Simulation summary

K2TeBr2Cl4 in I4/m was studied in r2SCAN+rVV10, where its average volume per atom equals 30 A^3/atom.
Within DFT-LDA, Nb2NaS4 in P2/m, no. 10 is found to have an average volume per atom of 19 A^3/atom.
Ti2B2C in P63/mmc, no. 194 was studied in r²SCAN, where its average volume per atom equals 9 A^3/atom.
WPtN2 in P-6m2, no. 187 was studied in r²SCAN, where its average volume per atom equals 12 A^3/atom.
Ga2CsSbSe2 in P-4m2, no. 115 was studied in r2SCAN+rVV10, where its average volume per atom equals 29 A^3/atom.
CsCl-type potassium hydride was studied in r2SCAN+rVV10, where its average volume per atom equals 19 A^3/atom. As measured, KH (Fm-3m) has a volume of 23.15 Å³/atom (diffraction).
Within DFT-LDA, Nb2CSb in P63/mmc, no. 194 is found to have an average volume per atom of 15 A^3/atom.
antiperovskite InY3C was studied in r2SCAN+rVV10, where its average volume per atom equals 24 A^3/atom.
Within GGA-PBEsol, InMg2Sr2 in Immm, no. 71 is found to have an average volume per atom of 32 A^3/atom.
Within r²SCAN, AgI (silver iodide) in R3m, no. 160 is found to have an average volume per atom of 30 A^3/atom. Measurements on AgI (P6mm) find a volume of 34.45 Å³/atom (diffraction).
Within GGA-PBEsol, Be3ThLa2Si3 in P63/mcm, no. 193 is found to have an average volume per atom of 19 A^3/atom.
Within r²SCAN, CaSrN in P-3m1, no. 164 is found to have an average volume per atom of 27 A^3/atom.
MgCs3Ge2Br9 in R3m, no. 160 was studied in r²SCAN, where its average volume per atom equals 35 A^3/atom.
Within r²SCAN, Pt4PaY in Amm2, no. 38 is found to have an average volume per atom of 19 A^3/atom.
Within r²SCAN, Au4ZrCs in P6/mmm, no. 191 is found to have an average volume per atom of 27 A^3/atom.
Within r2SCAN+rVV10, Y2CBr2 in P-3m1, no. 164 is found to have an average volume per atom of 24 A^3/atom.
BiLiS2 in Pnma, no. 62 was studied in r²SCAN, where its average volume per atom equals 24 A^3/atom.
Within r²SCAN, Nb3Lu4SbO16 in C2, no. 5 is found to have an average volume per atom of 12 A^3/atom.
Cs2TeO4 (cesium tellurate) in Pnma, no. 62 was studied in r2SCAN+rVV10, where its average volume per atom equals 23 A^3/atom.
In5CuTe8 in P-42m, no. 111 was studied in r2SCAN+rVV10, where its average volume per atom equals 34 A^3/atom.
Within r²SCAN, LaRhO3 (lanthanum rhodate) in Pnma, no. 62 is found to have an average volume per atom of 13 A^3/atom. Experiment gives LaRhO3 (Pnma) a volume of 12.43 Å³/atom (294 K, diffraction).
CaV2O6 (calcium metavanadate) in C2/m, no. 12 was studied in r²SCAN, where its average volume per atom equals 14 A^3/atom.
ScKO2 in R-3m, no. 166 was studied in r2SCAN+rVV10, where its average volume per atom equals 14 A^3/atom.
NbInHg2F6 in P3, no. 143 was studied in r2SCAN+rVV10, where its average volume per atom equals 18 A^3/atom.
LiBaSn3 in Pnma was studied in r²SCAN, where its average volume per atom equals 29 A^3/atom.
Within optB86b-vdW, Ba(BrO3)2 (barium bromate) in Cm, no. 8 is found to have an average volume per atom of 19 A^3/atom. Experimentally, Ba(BrO3)2 (C2/c) has a volume of 17.99 Å³/atom (diffraction).
Within r²SCAN, RaPdH2 in P4/mbm is found to have an average volume per atom of 18 A^3/atom.
Be2LaSi2 in I4/mmm, no. 139 was studied in r2SCAN+rVV10, where its average volume per atom equals 16 A^3/atom.
BiPbO2Cl in Cmcm, no. 63 was studied in r2SCAN+rVV10, where its average volume per atom equals 19 A^3/atom. When BiPbO2Cl (Cmcm) is measured, the volume is 19.49 Å³/atom (diffraction).
Within r²SCAN, IrCo3N in Pm-3m, no. 221 is found to have an average volume per atom of 11 A^3/atom.
Be3Cu2Zr in P6/mmm, no. 191 was studied in r²SCAN, where its average volume per atom equals 12 A^3/atom.
Within r²SCAN, ThCr2Si2-type Co2LaSi2 is found to have an average volume per atom of 16 A^3/atom. In experiments on Co2LaSi2 (I4/mmm), the volume is 16.27 Å³/atom (diffraction).